Simulation summary

rhombohedral aluminum oxide (Al₂O₃) in R3m, no. 160 / CHGNet 0.3.0 (machine-learned potential) / volume: 9.3 A^3/atom [expt.: Al2O3 (R-3c): volume 8.47 Å³/atom (diffraction)]
tetragonal ordered Ta₀.₅Nb₀.₅Ru in P4/mmm, no. 123 / DFT (PBEsol) / volume: 15.5 A^3/atom
monoclinic yttrium hafnium titanium oxide (Y₂HfTiO₇) in Cm, no. 8 / DFT (PBEsol) / volume: 15.3 A^3/atom
rhombohedral ordered Cd₀.₅Hg₀.₅S₀.₅Se₀.₅ in R3m, no. 160 / Stillinger-Weber (force field) / volume: 26.4 A^3/atom